First-principles data

[LDA] trigonal BaCd2P2 (P-3m1), +0.8% biaxial strain in the (0001) plane: mean electron effective mass = 0.14 electron masses
[GGA-PBE] monoclinic Cu7In3 (C2): volume = 15.2 Å³ per atom [measured: Cu7In3 (P-1): volume 14.67 Å³/atom (diffraction)]
[GGA-PBEsol] cubic ScPt3 (Pm-3m), on the lattice of YPt3: lowest optical phonon at the zone centre (negative if imaginary) = 102.2 cm⁻¹
[PBE+D3(BJ)] monoclinic CdHgCl4 (C2/m): lattice constant a = 11.85 Å, lattice constant b = 3.895 Å, lattice constant c = 6.761 Å, density = 4.930 g/cm³, mean distance to the nearest neighbour = 2.666 Å, β of the conventional cell = 100.9 °